Calculated properties

## lanthanum bismuth aluminum oxide (LaBiAl<sub>2</sub>O<sub>6</sub>) (space group R32, rhombohedral)
DFT (LDA) results
calculated smallest valence-to-conduction band gap at the same k-point: 2.877 eV

## SiO2 (space group Ima2), at 16 GPa
DFT-PBEsol results
calculated smallest valence-to-conduction band gap at the same k-point: 5.670 eV
experimental value: SiO2 (P42/mnm) at ambient pressure: optical gap = 8.75 eV (single crystal, 290 K, optical absorption threshold)

## scandium niobium chloride (ScNbCl<sub>8</sub>) (space group P2, monoclinic)
DFT-HSE06 results
calculated smallest valence-to-conduction band gap at the same k-point: 2.637 eV

## TiSiO4 (space group Cmmm), on the lattice of GeSiO4
revPBE results
calculated smallest valence-to-conduction band gap at the same k-point: 1.222 eV